Bi2InSbSe6, atomically thin sheet by DFT-PBEsol → calculated band gap 0.8 eV
beta-Sn3N4 (space group P63/m) by PET-OMAD-S (machine-learned potential) → energy per atom referenced to the P31c structure -1.85 meV per atom
TaWSe2Te2 (space group P-6m2) by rev-vdW-DF2 → unit-cell parameter a 3.487 Å, cell length c 13.48 Å, theoretical density 9.104 g/cc, mean nearest-neighbour (NN) spacing 2.673 Å, distance from tellurium to the closest atom in its first coordination shell 2.731 Å, distance from Te to its farthest first-shell neighbor 2.731 Å
RhIrO4 (space group No. 65), at 8 GPa by DFT-r2SCAN → atomic volume 10 A^3/atom
MgZr2N3Cl (space group No. 123) by LDA (VWN) (remark: doubtful) → density of states N(E) averaged over approximately EF ± 0.2 eV 0.128 states/eV per atom
Cu6GeGa (space group Pmm2) by DFT-PBE → atomic volume 13 A^3/atom
ScAl3O6 (space group No. 146) by SevenNet-0 (machine-learned potential) (remark: without LO-TO splitting) → maximum zone-center phonon frequency (no LO-TO splitting) 696 cm-1
WHfCN (space group No. 123) by DFT-PBEsol → atomic volume 11 A^3/atom
InBiGe2P4 (space group No. 82) by PET-OMat-S (machine-learned potential) (remark: without LO-TO splitting) → maximum zone-center phonon frequency (no LO-TO splitting) 324 cm-1
BaSi2 (space group No. 166) by r2SCAN+D4 → calculated band gap 0.0 eV; vs measured: BaSi2 (phase not stated): band gap = 1.3 eV (approximate value)
TaCu (space group P4/nmm) by DFT-PBEsol → density of states N(E) averaged over approximately EF ± 0.2 eV 0.919 states/eV per atom, ⟨vF⟩ 3.133 10⁵ m/s
MnFePd3Ni3 (space group Amm2) by PET-OMat-S (machine-learned potential) (remark: without LO-TO splitting) → maximum zone-center phonon frequency (no LO-TO splitting) 249 cm-1
ordered Bi2Ga0.5Al0.5Sb3 (space group No. 6) by PET-OMat-S (machine-learned potential) → formation enthalpy 0.1 eV atom⁻¹
ordered CdSe0.5Te0.5 (space group No. 160) by DFT-PBEsol → atomic volume 31 A^3/atom
macedonite (PbTiO3) by DFT-PBEsol → unit-cell parameter a 3.876 Å, theoretical density 7.999 g/cc, mean nearest-neighbour (NN) spacing 1.999 Å, distance from O to its farthest first-shell neighbor 1.968 Å; vs measured: a = 3.897 Å (tetragonal perovskite, ceramic, X-ray diffraction), density = 7.94 g/cm³ (tetragonal, calculated from crystal structure)
open-framework Si (Si24) (space group No. 63), +3% biaxial strain in the (100) plane, other dimensions held by DFT-PBE → orientationally averaged effective hole mass (harmonic average) 0.297 m_e, ΔE vs. the undeformed cell 23.45 meV per atom, half-trace of the in-plane stress tensor (compression negative) 5.333 GPa; vs measured: unstrained Si (phase not stated): hole mass = 0.16 m_e (smallest effective mass)